[GGA-PBEsol] Pt4Si7 [Fd-3m]: volume = 16.7 Å³/atom
[r²SCAN] ZrRu2 [P63/mmc]: volume = 16.4 Å³/atom [observed: volume 16.23 Å³/atom (diffraction)]
[r²SCAN+rVV10] ZnBe₃Te₄ [R3m]: volume = 23.8 Å³/atom
[r²SCAN] RuPdSi₂ [P2₁]: volume = 13.2 Å³/atom
[r²SCAN+U+rVV10] MgV₂F₁₂ [P3̄]: volume = 12.0 Å³/atom
[r²SCAN] Cs3VO3(O2) [P212121]: volume = 22.7 Å³/atom
[r²SCAN] Hf6Ti2N9 [Immm]: volume = 11.7 Å³/atom
[r²SCAN] Pd₂Cu [P3̄m1], no spin: volume = 13.9 Å³/atom
[rev-vdW-DF2] Y₃C₅I [C2/m]: volume = 17.2 Å³/atom
[optB88-vdW] CuNb₇S₁₆ [P2/c]: volume = 19.5 Å³/atom
[r²SCANh] PdCd₁₅Ge₈Si₈P₃₂ [P4̄]: volume = 21.5 Å³/atom
[r²SCAN] RbSc₂Ti₃N₆ [P3̄m1]: volume = 11.5 Å³/atom
[r²SCAN+D4] V2O5 [I4/m]: volume = 14.8 Å³/atom [observed: V2O5 (Pmmn): volume 12.80 Å³/atom (292 K, diffraction)]
[r²SCAN] NbMo₃B₅ [Cmcm]: volume = 9.9 Å³/atom
[r²SCAN] Hf3Pt3CuInSn2 [Imm2]: volume = 19.6 Å³/atom
[r²SCAN+D4] Hf₃MoTe₃O₂F₁₆ [C2]: volume = 16.6 Å³/atom
[r²SCAN+D4] TiMoTe₄ [Pmn2₁]: volume = 27.6 Å³/atom
[r²SCAN] CaNdAlTiO₆ [Pc]: volume = 10.9 Å³/atom
[r²SCAN] Na₂Si₂O₅ [Aem2]: volume = 14.1 Å³/atom [observed: Na2Si2O5 (P21/c): volume 13.09 Å³/atom (diffraction)]
[r²SCAN] Mg₂Cd₁₅Al₂Si₆O₃₂ [P1̄]: volume = 12.9 Å³/atom
[r²SCAN+U] TiNbO₃ [R3̄]: volume = 11.0 Å³/atom
[r²SCAN] Ti2VC3 [Immm]: volume = 9.7 Å³/atom
[r²SCAN] Al₃BN₄ [Cm]: volume = 9.3 Å³/atom
[r²SCAN] Ni₅Ir₂Al₅Si₃ [R3m]: volume = 12.6 Å³/atom
[r²SCAN] SmTaON₂ [P2₁2₁2₁]: volume = 12.7 Å³/atom
[r²SCAN+rVV10] CuNbSe₂ [P6₃mc]: volume = 18.7 Å³/atom
[r²SCAN+rVV10] Pd₂Ag₄Sn [Cmmm]: volume = 16.7 Å³/atom
[r²SCAN+U] Cr₃MoO₆ [R3]: volume = 10.3 Å³/atom
[r²SCAN] Mo₃Al₆Si₄ [P6₃/mmc]: volume = 15.5 Å³/atom
[HSEsol] Li2CdGeO4 [P21]: volume = 11.6 Å³/atom [observed: Li2CdGeO4 (Pmn21): volume 11.65 Å³/atom (diffraction)]
[r²SCAN+U] Fe11Ti(PO4)8 [P1]: volume = 11.7 Å³/atom
[r²SCAN+rVV10] Ba₂BeAlO₃N [C2/m]: volume = 14.3 Å³/atom